Simulation summary

At the HSE06 level, Ga₂CoSe₄ [I4̄2m, No. 121] (ε_biax = -0.75% in the (001) plane) shows a lattice parameter along the a axis of 5.425 Å, a c of 11.44 Å, a density of 5.073 g/cc, a mean NN distance of 2.428 Å, a smallest first-neighbour distance of selenium of 2.425 Å and a distance from Se to its farthest first-shell neighbor of 2.446 Å.
At the r2SCAN level, Ca2PtAuP2 [P-6m2] shows a lattice parameter along the a axis of 4.130 Å, a c of 8.285 Å, a density of 7.247 g/cc, a mean NN distance of 2.628 Å, a smallest first-neighbour distance of platinum of 2.385 Å and a distance from Pt to its farthest first-shell neighbor of 2.385 Å.
At the r2SCAN level, MnP-type PdSi [Pnma] (-3.6% uniaxial strain along [001]) shows a lattice parameter along the a axis of 5.571 Å, a b lattice parameter of 3.559 Å, a c of 5.918 Å, a density of 7.614 g/cc, a mean NN distance of 2.427 Å and a smallest first-neighbour distance of palladium of 2.427 Å. Experimentally, PdSi (Pnma) has a = 5.65, b = 3.4, c = 6.15 Å (powder, X-ray diffraction, on the paper's own axes). Experimentally, unstrained PdSi (MnP type, Pnma) has a density of 7.62 g/cm³ (X-ray density).
According to r2SCAN, LuAuOS [Cmme] has a lattice parameter along the a axis of 5.471 Å, a b lattice parameter of 5.500 Å, a c of 9.068 Å, a density of 10.23 g/cc and a mean NN distance of 2.313 Å.
According to r2SCAN, Mg₄PbSeTe₄ [I4/mmm, No. 139] has a lattice parameter along the a axis of 4.247 Å, a c of 29.96 Å, a density of 5.493 g/cc, a mean NN distance of 2.930 Å, a smallest first-neighbour distance of lead of 3.003 Å and a distance from Pb to its farthest first-shell neighbor of 3.135 Å.
At the r2SCAN level, PbHgSe₂ [P4̄m2, No. 115] shows a lattice parameter along the a axis of 4.565 Å, a c of 6.629 Å, a density of 6.801 g/cc, a mean NN distance of 2.763 Å and a mean interatomic distance between selenium and its 4 nearest neighbouring atoms of 2.826 Å.
At the r2SCAN level, ordered GaSb₀.₇₅P₀.₂₅ [P4̄3m, No. 215] shows a lattice parameter along the a axis of 5.962 Å, a density of 5.291 g/cc, a mean NN distance of 2.512 Å and a mean interatomic distance between gallium and its 4 nearest neighbouring atoms of 2.584 Å.
According to r2SCAN, L10 PtV (ε_biax = -1% in the (001) plane) has a lattice parameter along the a axis of 2.658 Å, a c of 3.913 Å, a density of 14.78 g/cc, a mean NN distance of 2.658 Å, a smallest first-neighbour distance of platinum of 2.658 Å and a distance from Pt to its farthest first-shell neighbor of 2.713 Å. When unstrained PtV (P4/mmm) is measured, a = 2.694, c = 3.88 Å (diffraction).
At the r2SCAN level, T′-La2CuO4 [I4/mmm] (-2% biaxial strain in the (001) plane) shows a lattice parameter along the a axis of 3.911 Å, a c of 12.80 Å, a density of 6.875 g/cc, a mean NN distance of 2.183 Å, a smallest first-neighbour distance of copper of 1.956 Å and a distance from Cu to its farthest first-shell neighbor of 1.956 Å. As measured, unstrained La2CuO4 (Cmce) has a density of 7.03 g/cm³ (single crystal, annealed in N2). As measured, unstrained La2CuO4 (K2NiF4 type, I4/mmm) has a = 3.77, c = 13.25 Å.
At the PBEsol level, HfAsP [P4/nmm, No. 129] shows a lattice parameter along the a axis of 3.584 Å, a c of 7.917 Å, a density of 9.289 g/cc and a mean NN distance of 2.656 Å.
At the r2SCAN level, ZrHfSi₂O₈ [I4̄, No. 82] (ε_biax = -1.2% in the (001) plane) shows a lattice parameter along the a axis of 4.672 Å, a c of 10.62 Å, a density of 6.503 g/cc, a mean NN distance of 1.721 Å, a smallest first-neighbour distance of zirconium of 2.123 Å and a distance from Zr to its farthest first-shell neighbor of 2.280 Å.
At the r2SCAN level, BeMgSe₂ [I4̄2d, No. 122] shows a lattice parameter along the a axis of 5.645 Å, a c of 10.71 Å, a density of 3.722 g/cc, a mean NN distance of 2.336 Å and a mean interatomic distance between magnesium and its 4 nearest neighbouring atoms of 2.565 Å.
According to r2SCAN+rVV10, Pt₂HfS₆ [C2/m, No. 12] has a lattice parameter along the a axis of 11.77 Å, a b lattice parameter of 3.566 Å, a c of 9.873 Å, a density of 6.820 g/cc, a mean NN distance of 2.408 Å and a β (conventional cell) of 116.6 °.
According to r2SCAN, L21 GaMnCo₂ (ε_biax = -2% in the (111) plane) has a lattice parameter along the a axis of 5.620 Å, a density of 9.080 g/cc, a mean NN distance of 2.417 Å, a smallest first-neighbour distance of gallium of 2.417 Å, a distance from Ga to its farthest first-shell neighbor of 2.482 Å and a lattice strain perpendicular to the (111) planes of 0.987 %. In the lab, unstrained GaMnCo2 (L21 full Heusler, Fm-3m) shows a = 5.77 Å (300 K, powder XRD).
According to r2SCAN, AlNaAsH [P6₃mc, No. 186] (ε_[112̄0] = -2%, uniaxial) has a lattice parameter along the a axis of 3.979 Å, a c of 10.88 Å, a density of 2.839 g/cc, a mean NN distance of 2.044 Å, a smallest first-neighbour distance of aluminum of 1.658 Å and a distance from Al to its farthest first-shell neighbor of 1.658 Å.
At the r2SCAN level, Al₃GaN₃As [P3m1, No. 156] (ε_biax = -0.8% in the (0001) plane) shows a lattice parameter along the a axis of 3.285 Å, a density of 4.270 g/cc, a mean NN distance of 1.970 Å, a smallest first-neighbour distance of nitrogen of 1.891 Å and a distance from N to its farthest first-shell neighbor of 1.990 Å.